- tetragonal La4FeRu3Si4 (I-42m, tetragonal): PW91 (remark: doubtful: it includes the strain energy of another functional's geometry) energy of formation -0.68 eV per atom
- orthorhombic Ni3Cu3Sn2 (Pmm2, orthorhombic): DFT-LDA density of states within about 0.2 eV of the Fermi level 0.485 states/eV per atom
- WVS4 (P-6m2), +1% biaxial strain in the (0001) plane: HSE06 hybrid DFT calculated band gap 0.00 eV
- monoclinic ordered Sn0.5Ge0.5S0.25Se0.75 (Pm, monoclinic), under uniaxial strain of +1.2% in the [100] direction: PBEsol0 calculated band gap 1.74 eV
- rhombohedral Hg2AsF (R3m, rhombohedral): r2SCAN meta-GGA density of states within about 0.2 eV of the Fermi level 0.221 states/eV per atom, mean Fermi velocity 4.848 10⁵ m/s
- trigonal ordered Ga0.5Al0.5N (P3m1, trigonal): HSE06@PBE calculated smallest direct gap 4.092 eV
- Sn4S5Se2Te (Cm), +2.25% biaxial strain in the (001) plane: r2SCAN meta-GGA energy relative to the unstrained cell 7.350 meV/atom, mean in-plane stress, positive in tension 1.985 GPa
- tetragonal In3PSb2 (I-4m2, tetragonal): DFT (PBE) volume 33.2 Å³ per atom
- rhombohedral Au4In7Sb (R3m, rhombohedral): WC calculated band gap 0.00 eV
- rhombohedral ZrRuN2 (R-3m, rhombohedral), [0001], [1-100] shear strain component = +1.2%: PET-OMat-S (machine-learned potential) energy relative to the unstrained cell 0.947 meV/atom, shear stress 2.323 GPa
- cubic gallium nitride (F-43m, cubic), with the lattice vectors of FeN: DFT (PBEsol) mean distance to the nearest neighbour 1.813 Å, mean distance from the Ga site to its 4 nearest neighbours 1.813 Å
- hexagonal nickel germanide (P63/mmc, hexagonal): PET-OMat-S (machine-learned potential) volume 14.1 Å³ per atom [measured: NiGe (Pnma): volume = 13.40 Å³/atom (diffraction)]
- orthorhombic MgCuO2 (Cmme, orthorhombic): DFT (PBEsol) calculated band gap 0.00 eV
- rhombohedral Cs2TlGaBr3F3 (R3m, rhombohedral): DFT (PBE) density 4.746 g/cm³, mean distance to the nearest neighbour 2.672 Å, lattice constant a 7.436 Å, lattice constant c 18.34 Å, mean distance from the Br site to its first shell of neighbours 2.750 Å
- L12 Pt3Pb (Pm-3m): PW91 bulk modulus 170 GPa
- Sr2GeTiO6 (P-3m1), on the lattice of Sr2GeMnO6: DFT (PBEsol) mean distance to the nearest neighbour 2.068 Å, mean distance from the Ti site to its 6 nearest neighbours 1.955 Å